{"compound": "rhombohedral Al2YLaO6", "space_group": "R32", "system": "point defect V_La (q = 0), supercell of 40 atoms", "method": "DFT (PBE)", "total spin magnetic moment of the cell [Bohr magnetons]": 3, "largest single-site spin moment (m_max) [Bohr magnetons]": 0.303}
{"compound": "hexagonal HfW3S8", "space_group": "P-6m2", "system": "point defect Sb_W (site 2 of 2), 1/9 substitution", "method": "PET-OMat-S (machine-learned potential)", "remark": "doubtful: it includes the strain energy of another functional's geometry", "substitution energy [eV]": 4.41}
{"compound": "orthorhombic Li2CsCl3", "space_group": "Cmcm", "system": "point defect Mn_Li, 1/8 substitution", "method": "DFT (PBEsol)", "substitution energy [eV]": 4.13}
{"compound": "tetragonal Pd5CoI2", "space_group": "I4/mmm", "system": "freestanding sheet, thickness of 2 layers", "method": "DFT-LDA", "calculated bandgap energy [eV]": 0.00}
{"compound": "KNbO3", "space_group": "Amm2", "system": "neutral O vacancy (5-fold site), 30-atom cell, from the pure elements", "method": "DFT (PBE)", "remark": "doubtful: it includes the strain energy of another functional's geometry", "formation energy [eV]": 5.22}
{"compound": "tetragonal Ti2LaKO6(100) slab", "space_group": "I-42m", "system": "t_film = 8.2 Å", "method": "DFT-LDA", "CBM depth below vacuum [eV]": 4.17}
{"compound": "tetragonal Mn2CsP2(101) slab", "space_group": "I4/mmm", "system": "t_film = 11.1 Å", "method": "DFT-LDA", "work function φ [eV]": 3.98}
{"compound": "monoclinic hafnium silicate", "space_group": "P2", "method": "revPBE", "remark": "doubtful: it includes the strain energy of another functional's geometry", "E_f [eV/atom]": -2.84, "observed": "HfSiO4 (I41/amd): formation enthalpy -2050 kJ/mol (powder, 298 K, drop solution calorimetry)"}
{"compound": "cubic Ir3Mo(111) slab", "space_group": "Pm-3m", "system": "t_film = 11.1 Å", "method": "DFT (PBE)", "remark": "doubtful: it includes the strain energy of another functional's geometry", "γ_surf [J/m²]": 2.26}
{"compound": "ZnSiN2", "space_group": "P3m1", "method": "r2SCAN meta-GGA", "average electron effective mass [m_0]": 0.26}
{"compound": "hexagonal VTl2CS(11-20) slab", "space_group": "P-6m2", "system": "t_film = 3.5 Å", "method": "HSEsol", "net magnetic moment μ [μ_B/atom]": 0.20}
{"compound": "tetragonal CoMnVSc(110) slab", "space_group": "P4mm", "system": "t_film = 8.3 Å", "method": "AM05", "remark": "doubtful: it includes the strain energy of another functional's geometry", "γ_surf [J/m²]": 2.35}
{"compound": "trigonal Al2Ni(10-10) slab", "space_group": "P-3m1", "system": "t_film = 12.0 Å", "method": "DFT-LDA", "remark": "doubtful", "electronic DOS in a window of about ±0.2 eV centered on the Fermi energy [states/eV per atom]": 0.417}
{"compound": "cubic perovskite cesium cadmium fluoride", "space_group": "Pm-3m", "system": "point defect Cu_i (q = 0), supercell of 40 atoms", "method": "r2SCAN meta-GGA", "largest atomic shift in the host crystal [angstrom]": 0.435}
{"compound": "Al4P3As", "space_group": "Amm2", "system": "neutral Al-on-As antisite, under -1% of biaxial strain in the (001) plane, 32-atom cell", "method": "DFT (PBE)", "remark": "doubtful", "total spin magnetic moment of the cell [Bohr magnetons]": 0.387, "largest single-site spin moment (m_max) [Bohr magnetons]": 0.030}
{"compound": "orthorhombic Si5CGe4", "space_group": "Imm2", "system": "point defect Bi_Ge (site 1 of 2), 12.5% Bi substitution", "method": "DFT (PBEsol)", "a-axis lattice constant [angstrom]": 3.845, "b [angstrom]": 18.98, "lattice parameter c [angstrom]": 5.292, "mean dopant-site bond length (CN = 4) [angstrom]": 2.638, "relative variation of the volume per atom [%]": 3.432}
{"compound": "orthorhombic ScBaGeSi(010) slab", "space_group": "Amm2", "system": "t_film = 6.4 Å", "method": "MACE-MPA-0 (machine-learned potential)", "γ_surf [J/m²]": 0.92}
{"compound": "orthorhombic MoW(100) slab", "space_group": "Cmmm", "system": "t_film = 9.4 Å", "method": "DFT (PBE)", "work function φ [eV]": 4.05}
{"compound": "GaAl2P3", "space_group": "P3m1", "system": "Ge substituting for Ga, 25% Ge", "method": "DFT-LDA", "remark": "doubtful", "total spin magnetic moment of the cell [Bohr magnetons]": 0.001, "largest single-site spin moment (m_max) [Bohr magnetons]": 0.000}
{"compound": "rhombohedral InKS2(11-20) slab", "space_group": "R-3m", "system": "t_film = 7.9 Å", "method": "DFT (PBE)", "calculated bandgap energy [eV]": 2.40}
{"compound": "tetragonal Mn2As", "space_group": "P4/nmm", "system": "Si substituting for As, 1 in 8", "method": "MACE-MPA-0 (machine-learned potential)", "substitution energy [eV]": -0.27}
{"compound": "Si", "space_group": "Ia-3", "system": "(110) surface, 4.7 Å film, hydrogen-capped", "method": "rSCAN", "remark": "doubtful: it includes the strain energy of another functional's geometry", "surface formation energy with respect to the bulk and H2 molecules [J/m²]": -0.033}
{"compound": "rhombohedral CuAl(10-10) slab", "space_group": "R-3m", "system": "t_film = 6.3 Å", "method": "DFT (PBEsol)", "γ_surf [J/m²]": 1.14}
{"compound": "rhombohedral Sn2CdMgO6", "space_group": "R3", "system": "point defect O_i (q = 0), supercell of 40 atoms", "method": "DFT (PBE)", "largest atomic shift in the host crystal [angstrom]": 0.784}